Ta$_2$As (No. 189) by DFT (PBEsol) => volume per atom 16.4 Å³/atom
TiTaWAl (No. 99) by BEEF-vdW => volume per atom 16.6 Å³/atom
Ba$_2$CdSb$_2$ (No. 36) by hybrid DFT (HSE06) => volume per atom 38.4 Å³/atom
wurtzite BeO (No. 186) by DFT (PBEsol) => volume per atom 6.9 Å³/atom [experiment: volume 6.90 Å³/atom (diffraction)]
Y$_2$BiO$_2$ (No. 139) by DFT (r2SCAN) => volume per atom 20.2 Å³/atom
MgCu$_2$GeTe$_4$ (No. 121), under biaxial strain of +4.5% in the (001) plane by MACE-MPA-0 (machine-learned potential) => volume per atom 30.2 Å³/atom
Cs$_2$KCo$_3$Se$_6$ (No. 12), under biaxial strain of -2.4% in the (100) plane by DFT (PBEsol) => volume per atom 21.5 Å³/atom
Ta$_2$Nb$_2$Fe (No. 139) by hybrid DFT (HSE06) => volume per atom 16.7 Å³/atom
AgSe (No. 12) by r²SCAN+rVV10 => volume per atom 21.2 Å³/atom
GeSi$_3$ (No. 148) by PET-OMAD-S (machine-learned potential) => volume per atom 18.6 Å³/atom
LaYBiTe (No. 8) by DFT (PBEsol) => volume per atom 31.5 Å³/atom
La$_2$InSi (No. 38) by DFT (r2SCAN) => volume per atom 29.6 Å³/atom
Al2AgCu5 (P4/mmm) by DFT (r2SCAN) => volume per atom 12.9 Å³/atom
ScLuO$_3$ (No. 187) by DFT (PBEsol) => volume per atom 15.7 Å³/atom
NbSi$_3$CGe$_3$ (No. 160) by hybrid DFT (HSE06) => volume per atom 18.8 Å³/atom
BeCd$_4$SeTe$_4$ (No. 44) by DFT (PBEsol) => volume per atom 30.2 Å³/atom